First-principles data

- AgMo (space group Cmmm, no. 65): MACE-MPA-0 (machine-learned potential) cell volume per atom 16.6 Å³ per atom
- Pb7S4Se3 (space group R-3m): LAK (remark: doubtful: it includes the strain energy of another functional's geometry) heat of formation -0.68 eV/atom
- NbHfP₂ (space group P3̄m1, no. 164), P3̄m1 atomic arrangement with 25% mixed pairs: DFT (PBEsol) cell volume per atom 16.7 Å³ per atom
- Cu₃Pt₂Co₃ (space group P4mm, no. 99): AM05 magnetization M 0.75 μB per atom
- CrTi5ZrN7 (space group I4mm), +2.4% shear strain between [001] and [100]: DFT (PBEsol) density of states within about 0.4 eV of the Fermi energy 0.416 states/eV per atom, DOS spin polarization near EF 1.48 %, maximum local spin moment 1.880 Bohr magnetons, strain-induced change in total energy 2.450 meV atom⁻¹, shear component of the stress tensor 3.385 GPa
- alpha-manganese telluride (space group P6₃/mmc, no. 194), (0001)-plane biaxial strain: -2%: DFT-LDA Fermi-surface average of vF 3.178 10⁵ m/s, maximum local spin moment 4.012 Bohr magnetons [experiment: unstrained MnTe (hexagonal NiAs type, P63/mmc): ordered moment 4.8 μB (for Mn, neutron diffraction)]
- TaNb2WC4 (space group Pmm2): revPBE (remark: doubtful: it includes the strain energy of another functional's geometry) heat of formation -0.21 eV/atom
- ZnCd₂MgSe₄ (space group R3m, no. 160): SevenNet-0 (machine-learned potential) (remark: without LO-TO splitting) highest optical phonon frequency at Γ 271 1/cm
- PbCsI₂Br (space group Pmmm, no. 47), starting from the P21/m structure: SCAN (remark: doubtful: it includes the strain energy of another functional's geometry) heat of formation -1.33 eV/atom
- Sn₃Hf₃N₈ (space group R3̄m, no. 166), (112̄0)-plane biaxial strain: -2%: DFT (PBEsol) (112̄0) out-of-plane strain 1.454 %
- Ti₃HfO₈ (space group Cmmm, no. 65), (010)-plane biaxial strain: -1.5%: CHGNet 0.3.0 (machine-learned potential) strain-induced change in total energy 8.735 meV atom⁻¹, average in-plane stress (tensile positive) -8.606 GPa
- trigonal Se (space group P3221), +1% biaxial strain in the (0001) plane: PBE+D3(BJ) strain-induced change in total energy 0.361 meV atom⁻¹, average in-plane stress (tensile positive) 0.287 GPa
- Hf2ZrCN2 (space group P-3m1), +2% uniaxial strain along [0001]: PET-OMat-S (machine-learned potential) cell volume per atom 12.2 Å³ per atom
- Ta2Nb3P5 (space group P-6m2): PET-OMat-S (machine-learned potential) (remark: without LO-TO splitting) highest optical phonon frequency at Γ 401 1/cm
- Ba2FeNbO6 (space group P4/mmm): DFT (PBEsol) lattice constant a 3.994 Å, unit-cell edge length c 8.261 Å, crystallographic density Dx 6.546 g/cm3, average nearest-neighbor distance ⟨dNN⟩ 2.138 Å
- hexagonal WC (space group P-6m2), at 12 GPa: DFT (r2SCAN) density of states within about 0.2 eV of the Fermi energy 0.131 states/eV per atom, direction-averaged Drude plasma frequency 3.355 eV, intraband plasma frequency ωp (E ∥ ab) 3.376 eV, intraband plasma frequency ωp (E ∥ c) 3.314 eV, bulk resistivity × MFP, directional mean 25.61 10⁻¹⁶ Ω m², in-plane ρ0 × λ (⊥ c) 24.43 10⁻¹⁶ Ω m²